Simulation summary

Y2Co3Si in R-3m, (01-15) surface by r²SCAN => work function 3.10 eV
orthorhombic Cr₃Pd₁₃ in Amm2, No. 38 by r²SCAN => largest atomic moment 3.27 μB, magnetisation 0.00 T, size of the spin polarisation at Fermi level 0.00 %, lead of parallel spins over the best other order -123 meV per magnetic atom
InGaSb2 in I-42d by r2SCAN+rVV10 => formation energy -0.20 eV per atom
Rb8Na16Sb7AsSe32 in I-42m by HSEsol => theoretical band gap 2.51 eV
Ba6Cd2In in Fmmm by r²SCAN => volume 47.7 Å³ per atom
tetragonal HLa₂OPb in I-4m2, No. 119 by r2SCAN+rVV10 => bulk modulus 70 GPa
monoclinic C₆F₂N₁₀O₁₀(100) surface in P2₁/c, No. 14 by r2SCAN+rVV10 => surface energy 0.13 J/m²
cubic zirconium(III) nitride, dilute-limit W incorporation by r²SCAN => heat of solution of W 1.34 eV, heat of solution of W at saturation 1.34 eV, change of volume by one atom of W -4.4 Å³
Zn2TeSe in P-4m2, Cu on Zn's site by r2SCAN+rVV10, against HSE06's band edges => defect's acceptor level, above the valence-band top 0.72 eV, defect's deepest level, from the nearer band edge 0.72 eV
cubic BiCoS in P2₁3, No. 198 by r2SCAN+rVV10 => shear modulus 79 GPa, Young's modulus 194 GPa
A15 Nb₃Te(310) surface by r2SCAN+rVV10 => surface energy 2.23 J/m²
alpha-niobium(IV) oxide, N interstitial by r²SCAN => volume that one added N atom takes up -3.6 Å³, change of the cell's net moment with one N atom added 1 μB
LaCoPO in P4/nmm by r²SCAN => volume 16.4 Å³ per atom
thortveitite-type dicalcium diarsenate by a search for hops corrected in HSE06 (with a learned potential, which alone relaxed some or all structures) => migration barrier for interstitial Cu along the easiest path, by HSE06 0.201 eV
rhombohedral GdI₆Lu in R3, No. 146 by an estimate of Ce³⁺'s light (PBEsol ΔSCF and a learned potential's force constants, scaled to measurement) => estimated energy of Ce³⁺'s 5d-4f emission 3.06 eV
monoclinic O₄₈PbSr₇Ta₁₆ in Cm, No. 8 by HSEsol => theoretical band gap with spin-orbit coupling 4.17 eV, density 8.01 g/cm³, energy above competing phases 2 meV/atom
orthorhombic FeGaMgO₄ in Imma, No. 74 by r²SCAN => elongation of the equilibrium shape 1.02, flatness of the equilibrium shape 1.06, share of the equilibrium shape on its main form of face 39 %, mean surface energy of the equilibrium shape 1.343 J/m², formation energy of a 5 nm particle -2.060 eV per atom, sphericity of the equilibrium shape 0.91
tetragonal GePd₈ in I4/mmm, No. 139 by r²SCAN => bulk modulus 183 GPa
monoclinic BiBr₆Li₃ in C2/m, No. 12 by r2SCAN+rVV10 => density 4.52 g/cm³, energy above competing phases 7 meV/atom, cohesive energy 2.99 eV/atom
tetragonal Co₅Ti₄Y in P4/mmm, No. 123 by r²SCAN => density 6.64 g/cm³, energy above competing phases 32 meV/atom, cohesive energy 4.97 eV/atom, states at Fermi level 0.51 per eV per atom
cubic AuPd₆V in Fm-3m, No. 225 by r²SCAN => formation energy -0.14 eV per atom
monoclinic Br₁₆Ca₅Pb₂Sn in Cm, No. 8 by HSEsol => volume 35.4 Å³ per atom
tetragonal Nb₄O₅(201) surface in P4₂/nmc, No. 137 by r²SCAN => adsorption energy of whole CH4 in r2SCAN -0.14 eV
orthorhombic Ni₂Si₃Zr₂ in Cmcm, No. 63, neutral Ni vacancy by r²SCAN => change of the net moment by a vacancy 0.00 μB